Simulation summary

Q: What does DFT-PBEsol give for BST 50/50 in Pmm2, no. 25 (pressure: 3 GPa)?
A: The average volume per atom is 12 Å³ per atom.

Task: estimate the DFT-PBE result for CdZnO2 in P3m1.
Answer: average volume per atom 15 Å³ per atom

Task: estimate the SCAN result for In2Ga2AlP5 in R3m (at 1 GPa).
Answer: average volume per atom 22 Å³ per atom

Task: estimate the DFT (LDA) result for Ni₃RuGeSi₃ in R3, no. 146.
Answer: average volume per atom 12 Å³ per atom

Q: What does PBEsol+U give for Zn2SeTe in P3m1 (-1% biaxial strain in the (11-20) plane)?
A: The average volume per atom is 24 Å³ per atom.

Q: What does rev-vdW-DF2 give for Sn₃C₂Ge in P3m1, no. 156?
A: The average volume per atom is 20 Å³ per atom.

Task: estimate the DFT-PBE result for NiCoMo₂P₂ in P6̄2m, no. 189 (pressure: 4.5 GPa).
Answer: average volume per atom 12 Å³ per atom

Task: estimate the MACE-MPA-0 (machine-learned potential) result for SnAg₂Au₃ in C2/m, no. 12 ((001) in-plane biaxial strain of -2.4%).
Answer: average volume per atom 19 Å³ per atom

Q: What does PBE+D3(BJ) give for Mo₄S₇Se in P3m1, no. 156?
A: The average volume per atom is 18 Å³ per atom.

Q: What does DFT-PBEsol give for PbAl2ZrO6 in I-42m (at 10 GPa)?
A: The average volume per atom is 10 Å³ per atom.

Q: What does DFT-PBE give for molybdenum mononitride in P6₃mc, no. 186?
A: The average volume per atom is 12 Å³ per atom.

Q: What does MACE-MPA-0 (machine-learned potential) give for KSe₃I in R3m, no. 160?
A: The average volume per atom is 39 Å³ per atom.

Q: What does PET-OMat-S (machine-learned potential) give for wurtzite zinc monosulfide in P6₃mc, no. 186 ((112̄0) in-plane biaxial strain of -1.2%)?
A: The average volume per atom is 20 Å³ per atom.
Measurements on unstrained ZnS (P63mc) find a volume of 19.81 Å³/atom (diffraction).

Task: estimate the DFT-PBE result for Ga₉Co₃Nd₂ in Cmcm, no. 63.
Answer: average volume per atom 16 Å³ per atom

Q: What does PET-OMat-S (machine-learned potential) give for CaTlF₃ in Pm3̄m, no. 221?
A: The average volume per atom is 18 Å³ per atom.

Q: What does DFT-PBEsol give for Y3ReO8 in Cmcm?
A: The average volume per atom is 12 Å³ per atom.
Measurements on Y3ReO8 (P21/c) find a volume of 12.09 Å³/atom (diffraction).